Formula  Symmetry  System  Functional  Volume [Å³/atom]  expt.
ZnCd₃Te₄  P4̄3m  -  DFT-PBEsol  33  -
Na₂HgO₂  I4/mmm  -4.5% biaxial strain parallel to (001)  DFT-PBEsol  14  unstrained Na2HgO2 (I4/mmm): volume = 15.49 Å³/atom (diffraction)
TaRuCo₂  P4/mmm  -  DFT-PBE  13  -
W₂IrPt  Pmm2  -  DFT-PBE  15  -
In2AlAs3  P3m1  -  DFT (LDA)  26  -
MgZnO₂  R3̄m  +1.5% biaxial strain parallel to (112̄0)  DFT-PBEsol  10  -
CoPtAgAl₃  P4mm  -  PET-OMat-S (machine-learned potential)  14  -
NaLi₃S₂  Pn3̄m  -  DFT (LDA)  17  -
alpha-elemental tin  Fd3̄m  -  DFT-PBEsol  35  volume = 34.19 Å³/atom (diffraction)
vanadium metal  Im3̄m  +0.75% biaxial strain parallel to (110)  DFT-PBE  14  unstrained V (Im-3m): volume = 13.94 Å³/atom (diffraction)
B2 TiRu  Pm-3m  -  LAK  15  volume = 14.42 Å³/atom (diffraction)
Ga₂AlSb₃  Imm2  -  PET-MAD-S 1.6+D3(BJ) (machine-learned potential)  29  -
AlB2-type yttrium diboride  -  -  DFT-r2SCAN  12  volume = 12.12 Å³/atom (diffraction)
Ti  P6/mmm  +0.5% uniaxial strain along [1-100]  GFN1-xTB (tight binding)  18  unstrained Ti (P63/mmc): volume = 17.64 Å³/atom (diffraction)
CaZn₂Sb₂  P3̄m1  at a pressure of 1.5 GPa  PET-MAD-S 1.6 (machine-learned potential)  25  CaZn2Sb2 (P-3m1) at ambient pressure: volume = 25.50 Å³/atom (diffraction)
Nb2RuCu  I4/mmm  -  DFT-PBEsol  15  -